{"formula": "Zr2V6Sb9", "sg": "No. 129", "xc": "DFT-r2SCAN", "equilibrium crystal shape (ECS) elongation": 1, "equilibrium morphology flatness": 1.295, "Wulff area ratio A_{hkl}/A_total for the dominant form [%]": 24, "weighted surface energy of the Wulff shape [J m⁻²]": 0.93, "ΔE_f (5 nm particle) [eV atom⁻¹]": -0.193, "sphericity Ψ of the equilibrium particle shape": 0.94}
{"formula": "NaLaPdO3", "sg": "No. 2", "xc": "DFT-HSE06", "calculated E_gap [eV]": 3.34}
{"formula": "YVO3", "sg": "Pnma", "xc": "r2SCAN+U", "remark": "without LO-TO splitting", "highest optical phonon frequency at Γ [cm⁻¹]": 663}
{"formula": "In3AlP4(210) surface", "sg": "No. 215", "xc": "r2SCAN+rVV10", "γ_surf [J m⁻²]": 1.17}
{"formula": "BaAu2SnS4(010) surface", "sg": "No. 20", "xc": "r2SCAN+rVV10", "γ_surf [J m⁻²]": 0.48}
{"formula": "Ba8LaRh7F40", "sg": "P-1", "xc": "DFT-r2SCAN", "volumetric mass density [g/cm^3]": 5.10, "signed distance to the hull of all other phases (positive above) [meV/atom]": 101, "atomisation energy per atom [eV atom⁻¹]": 4.66}
{"formula": "COS", "sg": "R3m", "xc": "DD-r2SCANH", "calculated E_gap [eV]": 7.99}
{"formula": "Mn2NbS6", "sg": "C2/m", "xc": "a learned potential, on slabs that it relaxed and DFT didn't", "Wulff-averaged surface energy from slabs optimized by a machine learning interatomic potential without DFT relaxation [J m⁻²]": 0.33, "fractional contribution of the dominant facet family to the Wulff surface area, using MLFF-relaxed rather than DFT-relaxed slabs [%]": 53, "flatness of the Wulff polyhedron based on surface slabs relaxed only with a machine-learned force field": 2.81, "elongation of the equilibrium crystal shape from slabs relaxed with a machine-learned potential rather than DFT": 1.052, "Wulff particle sphericity Ψ (surface slabs relaxed by a machine-learning force field, not DFT)": 0.76}
{"formula": "OsW7S16", "sg": "No. 8", "xc": "HSE06+D3", "volumetric mass density [g/cm^3]": 8.20, "signed distance to the hull of all other phases (positive above) [meV/atom]": 104}
{"formula": "Cd2GeS4", "sg": "No. 121", "xc": "DFT-HSE06", "ΔH_f [eV atom⁻¹]": -0.62}
{"formula": "B2 RuGa", "sg": "Pm-3m", "xc": "DFT-r2SCAN", "ΔH_f [eV atom⁻¹]": -0.32, "experimental value": "formation enthalpy -70.8 kJ/mol (powder, high-temperature direct synthesis calorimetry)"}
{"formula": "Ta3Ge(110) surface", "sg": "No. 86", "xc": "the study of adsorption in HSE06 (starting from r2SCAN's structures)", "energy of hydrogen adsorption with the Heyd–Scuseria–Ernzerhof (HSE06) functional [eV]": -1.00, "energy of nitrogen adsorption with the Heyd–Scuseria–Ernzerhof (HSE06) functional [eV]": -1.79, "HSE06 adsorption energy difference ΔE_H* − ΔE_N* [eV]": 0.79}
{"formula": "strontium orthoplumbate", "sg": "No. 55", "xc": "a calculation of effective masses (r2SCAN on HSE06's structure, without spin-orbit coupling)", "electron DOS mass [mₑ]": 0.40, "density of states effective mass of holes m_dh [mₑ]": 5.07, "average effective mass of holes [mₑ]": 3.75, "smallest splitting between the lowest and next conduction bands near the conduction band minimum [eV]": 1.03, "lightest principal electron mass [mₑ]": 0.34, "effective electron mass m_n* in the direction of largest mass [mₑ]": 0.47}
{"formula": "Zn2AlAsS2(01-14) surface", "sg": "No. 156", "xc": "DFT-r2SCAN", "γ_surf [J m⁻²]": 0.65}
{"formula": "MgZr6N", "sg": "No. 2", "case": "V_N⁰ defect", "xc": "DFT-r2SCAN", "M_tot(with vacancy) − M_tot(pristine) [μB]": 0.00}
{"formula": "CeMg2Si2-type BaPd2As2", "xc": "DFT-r2SCAN", "volumetric mass density [g/cm^3]": 7.45, "signed distance to the hull of all other phases (positive above) [meV/atom]": -13, "atomisation energy per atom [eV atom⁻¹]": 4.05, "Fermi-level density of states [per eV per atom]": 0.25}
{"formula": "ZnBe3Te4", "sg": "No. 215", "xc": "r2SCAN+rVV10", "ΔH_f [eV atom⁻¹]": -0.46}
{"formula": "MgAuGa", "sg": "No. 189", "xc": "DFT-r2SCAN", "net magnetization [μ_B/atom]": 0.00}
{"formula": "LaMgSi", "sg": "I4/mmm", "xc": "DFT-r2SCAN", "V/N [A^3/atom]": 24.9}
{"formula": "DyPd5Ge", "sg": "No. 123", "xc": "RPBE", "remark": "−0.72 eV on another face", "DFT (RPBE) adsorption energy for H* [eV]": -0.27}
{"formula": "HfTi5N4", "sg": "C2/m", "xc": "DFT-r2SCAN", "rigidity modulus [GPa]": 126, "Young's modulus of elasticity [GPa]": 315}
{"formula": "KAs4O6(N3)", "sg": "No. 191", "xc": "r2SCAN+rVV10", "volumetric mass density [g/cm^3]": 3.62, "signed distance to the hull of all other phases (positive above) [meV/atom]": 93, "atomisation energy per atom [eV atom⁻¹]": 4.21}
{"formula": "Pd5Bi2", "sg": "No. 12", "xc": "DFT-r2SCAN", "bulk modulus B [GPa]": 125}
{"formula": "β-InSe", "sg": "P63/mmc", "case": "Sn on Se's site", "xc": "r2SCAN+rVV10, against HSE06's band edges", "defect donor level below the conduction band edge [eV]": 1.02, "defect acceptor level above the valence band edge [eV]": 0.74, "depth of the defect's deepest level from the nearer band edge [eV]": 0.46, "defect-related photoluminescence (PL) peak energy [eV]": 0.41, "classical energy barrier to non-radiative capture at the defect [eV]": 0.13}
{"formula": "LiZnCl3", "sg": "No. 36", "xc": "a fit to the RPA's screening (on r2SCAN's bands)", "screening parameter μ [Å⁻¹]": 1.27}
{"formula": "Ni3O2(BO3)", "sg": "No. 55", "xc": "DFT-r2SCAN", "equilibrium crystal shape (ECS) elongation": 1.3, "equilibrium morphology flatness": 1.29, "Wulff area ratio A_{hkl}/A_total for the dominant form [%]": 29, "weighted surface energy of the Wulff shape [J m⁻²]": 1.376, "ΔE_f (5 nm particle) [eV atom⁻¹]": -1.480, "sphericity Ψ of the equilibrium particle shape": 0.90}
{"formula": "Au3Al(NO2)4(NO3)16", "sg": "P-1", "case": "(10-2) surface", "xc": "r2SCAN+rVV10", "γ_surf [J m⁻²]": 0.18}
{"formula": "HfTeO5", "sg": "No. 9", "xc": "r2SCAN+rVV10", "volumetric mass density [g/cm^3]": 7.84, "signed distance to the hull of all other phases (positive above) [meV/atom]": 82, "atomisation energy per atom [eV atom⁻¹]": 5.51}
{"formula": "full-Heusler LiIrGa2", "xc": "r2SCAN+rVV10", "rigidity modulus [GPa]": 45, "Young's modulus of elasticity [GPa]": 121}
{"formula": "Zn2O(SO4)", "sg": "No. 12", "xc": "r2SCAN+rVV10", "net magnetization [μ_B/atom]": 0.00}
{"formula": "AgAlTe2", "sg": "I-42d", "xc": "HSE06+D3", "V/N [A^3/atom]": 29.2, "experimental value": "volume 29.31 Å³/atom (diffraction)"}
{"formula": "Cu3ScSe3", "sg": "No. 148", "xc": "DFT-r2SCAN", "ΔH_f [eV atom⁻¹]": -0.78}